Simulation summary

PdCl2 [C2/m]
functional: LDA
theoretical band gap: 0.38 eV

Cu₃TeS₃Cl [#160], +1.6% biaxial strain in the (0001) plane, other dimensions held
functional: GGA-PBE
average nearest-neighbor distance: 2.348 Å
smallest first-neighbour distance of sulfur: 2.306 Å
longest S–neighbour distance in the first coordination sphere: 2.466 Å

BiFeO3 [R3c], -1% biaxial strain in the (0001) plane
functional: GGA-PBEsol
remark: not the ground state
lattice constant a: 5.405 Å
c lattice constant: 13.52 Å
volumetric mass density: 9.113 g cm⁻³
average nearest-neighbor distance: 2.022 Å
smallest first-neighbour distance of bismuth: 2.369 Å
longest Bi–neighbour distance in the first coordination sphere: 2.426 Å
measured: unstrained BiFeO3 (R3c): density = 8.31 g/cm³ (polycrystal, pycnometer); unstrained BiFeO3 (rhombohedrally distorted perovskite, R3c): a = 5.57, c = 13.9 Å (298 K, hexagonal axes)

Zr₂CS₂ [#139]
functional: r2SCAN+rVV10
ΔHf: -1.08 eV per atom

Rb₃GaO₃ [#12], on the lattice of K3GaO3
functional: GGA-PBE
theoretical minimum direct band gap: 3.124 eV

ScGe₂SbSe₅ [#156], -2.25% biaxial strain in the (0001) plane
functional: rev-vdW-DF2
lattice strain perpendicular to the (0001) planes: 1.685 %

Co₃Cu₂ [#164], +1.2% uniaxial strain along [0001]
functional: MEAM (force field)
E_strained − E_unstrained: 1.166 meV atom⁻¹
σ (uniaxial, tension positive): 2.733 GPa

AgI, nanosheet
functional: r2SCAN+D3(BJ)
theoretical band gap: 2.55 eV

NbCr₂Si₆ [#21], +2% biaxial strain in the (001) plane, other dimensions held
functional: GGA-PBEsol
theoretical band gap: 0.00 eV

Sn₂GeSiO₈ [#65], -3% uniaxial strain along [010]
functional: GGA-PBEsol
conduction-band effective mass: 0.23 m₀

AuGaO2 [R-3m]
functional: MACE-MPA-0 (machine-learned potential)
bulk modulus B0: 132 GPa

NaAgSe [#129], +0.75% biaxial strain in the (001) plane
functional: GGA-PBE
remark: doubtful: the gap is so narrow that the bands may be crossed or inverted
theoretical band gap: 0.14 eV

TiSi2O6 [C2]
functional: r2SCAN+rVV10
remark: doubtful
conduction-band effective mass: 7.51 m₀

Mg₅ZnSe₆ [#12]
functional: MACE-MPA-0 (machine-learned potential)
minimum optical phonon frequency ω_min at the Γ point (imaginary modes negative): 54.69 1/cm

antiperovskite Ca₃SnO, +1.5% biaxial strain in the (001) plane, other dimensions held
functional: optB86b-vdW
remark: without LO-TO splitting
highest optical phonon frequency at Γ: 302 1/cm

ordered Zn₀.₅Cd₀.₅Te [#115]
functional: r²SCAN
theoretical minimum direct band gap: 1.344 eV

SiSSe [P3m1]
functional: TPSS
remark: doubtful: it includes the strain energy of another functional's geometry
ΔHf: -0.44 eV per atom

GeSi₂N₄ [#6], +3% uniaxial strain along [100]
functional: SevenNet-0+D3(BJ) (machine-learned potential)
volume: 11.2 A^3/atom

SiC₃ [#44], +2% uniaxial strain along [100]
functional: HSE06@PBE
theoretical band gap: 1.66 eV

HfO₂ [#137], +0.8% uniaxial strain along [100]
functional: r²SCAN
volume: 11.1 A^3/atom
measured: unstrained HfO2 (P21/c): volume = 11.53 Å³/atom (diffraction)

2H-GaAs, +3% biaxial strain in the (0001) plane
functional: PBE+D3(BJ)
E_strained − E_unstrained: 19.24 meV atom⁻¹
⟨σ∥⟩ (tension positive): 4.165 GPa

Cs4HfTiCl12 [R-3m], at 4 GPa
functional: GGA-PBEsol
lattice constant a: 6.828 Å
c lattice constant: 33.41 Å
volumetric mass density: 4.370 g cm⁻³
average nearest-neighbor distance: 2.598 Å
smallest first-neighbour distance of cesium: 3.391 Å
longest Cs–neighbour distance in the first coordination sphere: 3.434 Å

Y₂SSe₂ [#187], -1% biaxial strain in the (0001) plane
functional: HSE06@PBE
theoretical band gap: 1.79 eV

KNa₂AgO₂ [#107]
functional: MACE-MPA-0+D3(BJ) (machine-learned potential)
ΔHf: -1.14 eV per atom

In2Al8P5Sb5 [Cm]
functional: mBJ
conduction-band effective mass: 0.44 m₀

wurtzite AlN [P63mc]
functional: GGA-PBE
ΘD (elastic): 924.4 K
measured: Debye temperature = 1000 K (calorimetric, Debye fit to Cp over wide temperature range)

Ba₂LaTaO₆ [#148]
functional: GGA-PBEsol
remark: doubtful: the cell is unstable against strain in DFT
second-order elastic constant C11: 160.6 GPa
second-order elastic constant C12: 162.2 GPa
second-order elastic constant C13: 92.42 GPa
second-order elastic constant C33: 176.0 GPa
second-order elastic constant C44: -25.90 GPa

Cd2SSe [R3m]
functional: PET-OMat-S (machine-learned potential)
volume: 28.0 A^3/atom

Cu [#225], +2.4% uniaxial strain along [111], other dimensions held
functional: LDA
near-Fermi-level density of states (DOS, window half-width ≈ 0.2 eV): 0.290 states/eV per atom
mean Fermi speed: 11.14 10⁵ m/s
E_strained − E_unstrained: 4.919 meV atom⁻¹
σ (uniaxial, tension positive): 6.489 GPa

Mg₇Ti [#187], +0.75% biaxial strain in the (0001) plane
functional: SevenNet-l3i5 (machine-learned potential)
E_strained − E_unstrained: 0.616 meV atom⁻¹
⟨σ∥⟩ (tension positive): 0.591 GPa

NbMo [R-3m]
functional: MACE-MPA-0 (machine-learned potential)
shear modulus (VRH average): 72.69 GPa
VRH Young's modulus: 198.8 GPa
max. Γ phonon freq. (computed cell): 249.9 1/cm
energy relative to the ordered Cmmm structure: -3.306 meV atom⁻¹
Poisson's ratio from the Hill-averaged bulk and shear moduli: 0.368
vL (polycrystal): 6.101 km/s

Be₃ZnS₂Se₂ [#156]
functional: GGA-PBEsol
volumetric mass density: 3.882 g cm⁻³
average nearest-neighbor distance: 2.158 Å
lattice constant a: 3.610 Å
c lattice constant: 11.92 Å
average nearest-neighbor distance at the 4-coordinate Be site: 2.191 Å